Simulation summary

When alpha-NiMoO4 is calculated with DFT (r2SCAN), the maximum local spin moment is 1.659 μ_B. Experiment gives it an ordered moment of 1.62 μB (for Ni, 1.5 K, neutron powder diffraction).
When a neutral vacancy on the Se sublattice (4-fold site) in KCu3Se2 (space group C2/m) (vs. pure elements, 36 atoms/cell) is calculated with DFT (LDA) (remark: doubtful: it includes the strain energy of another functional's geometry), the defect formation enthalpy ΔHf is 2.2 eV.
We ran PET-OMat-S (machine-learned potential) on GaAlSe3 (space group Cc) and found that its θD from elastic constants is 244.3 K.
We ran DFT (PBEsol) on Ir2BiAsS2 (space group P21) and found that its mean atomic volume is 18 Å^3/atom.
We ran r2SCAN+D3(BJ) on Re incorporated on the Al sublattice (next to 1 N) in Al6C3N2 (space group R-3m) (1 out of 24) (remark: doubtful) and found that its total magnetic moment per cell is 0.492 μ_B.
When a (110) film of RuPdGa2 (around 9 angstroms thick, outermost gallium swapped out for indium) is calculated with v2-sregTM, the average DOS within approximately ±0.2 eV of the Fermi level is 0.532 states/eV per atom.
When the (100) face of Cd3Zn2S2Te3 (space group Imm2) (8.6 Å slab) is calculated with hybrid DFT (HSE06), the VBM depth below vacuum is 5.6 eV.
We ran LC-ωPBE on Sn incorporated on the Se sublattice in tiemannite (HgSe) (6.25% Sn doping) (remark: doubtful: a hybrid seldom loses a moment, so this one has probably kept a false state from its start) and found that its calculated largest spacing between adjacent energy levels near the Fermi level is 0.758 eV, its calculated E_LUMO − E_HOMO is 0.000 eV, its total magnetic moment per cell is 0.000 μ_B and its maximum local spin moment is 0.000 μ_B. In the lab, undoped HgSe (F-43m) shows a band gap of 0.0 eV (zero-gap material).
When SrAc2S2H4 (space group I4/mmm) is calculated with DFT (r2SCAN), the unit cell dimension a is 4.202 Å and the unit-cell edge length c is 19.55 Å.
When a sheet of NiO2 (space group R-3m) (2 layers) is calculated with HSE06+D3, the calculated band gap is 2.9 eV.
We ran DFT (PBEsol) on a neutral vacancy on the O sublattice (site 2 of 3) in Sn3GeO8 (space group C222) (vs. pure elements, 36 atoms/cell) and found that its defect formation enthalpy ΔHf is 3.7 eV.
When a neutral vacancy on the Ag sublattice (site 3 of 5) in Ag12InSn3 (space group P4/mmm) (periodic cell with 32 atoms) is calculated with hybrid DFT (HSE06), the average DOS within approximately ±0.4 eV of the Fermi level is 0.294 states/eV per atom.
We ran DFT (r2SCAN) on a neutral vacancy on the S sublattice in Hf6NS (space group P-31c) (periodic cell with 32 atoms) and found that its average outward breathing displacement of the defect's nearest neighbours is -0.139 Å and its maximum host-atom displacement is 0.184 Å.
We ran DFT (PBEsol) on a neutral Co-on-Mn antisite in Ca3CoMnO6 (space group R-3c) (44-atom cell, from the pure elements) and found that its defect formation enthalpy ΔHf is 2.1 eV.
When the (101) face of CaLaCo4P4 (space group P4/mmm) (14.2 Å slab) is calculated with DFT (r2SCAN), the calculated band gap is 0.0 eV.
We ran PET-OMat-S (machine-learned potential) on the (010) face of Zr2Ti3Ge4 (space group P21/c) (10.3 Å slab) and found that its surface formation energy is 1.9 J m⁻².
When A15 V3Pt (space group Pm-3n) is calculated with DFT (PBEsol), the mean atomic volume is 13 Å^3/atom. Experiment gives it a volume of 13.89 Å³/atom (diffraction).
We ran hybrid DFT (HSE06) on the (001) face of Zr3NbBi (space group C2/m) (11.0 Å slab) and found that its calculated band gap is 0.0 eV.
When a neutral vacancy on the Te sublattice (site 5 of 5) in Zn6SeTe5 (space group Cm) (vs. pure elements, 36 atoms/cell) is calculated with DFT (r2SCAN), the defect formation enthalpy ΔHf is 3.3 eV.
When Y5As3 (space group P63/mcm) is calculated with DFT (r2SCAN), the average DOS within approximately ±0.4 eV of the Fermi level is 0.664 states/eV per atom.
We ran DFT (PBEsol) on the (100) surface of NaOsO3 (space group Pnma) (8.0 Å film) and found that its average DOS within approximately ±0.4 eV of the Fermi level is 0.578 states/eV per atom.
When monoclinic In2Ge2O7 is calculated with hybrid DFT (HSE06), the calculated largest spacing between adjacent energy levels near the Fermi level is 3.889 eV and the calculated E_LUMO − E_HOMO is 3.889 eV. In experiments on it, the band gap is 4.43 eV.
When the (001) face of La3FeC3 (space group Cmcm) (10.9 Å slab) is calculated with HSE12s (remark: doubtful), the workfunction is 3.0 eV.
When Ge incorporated on the In sublattice in Li2InAlSe4 (space group I-42m) (1 out of 4) is calculated with r2SCAN+rVV10, the substitution energy E_sub is 1.8 eV.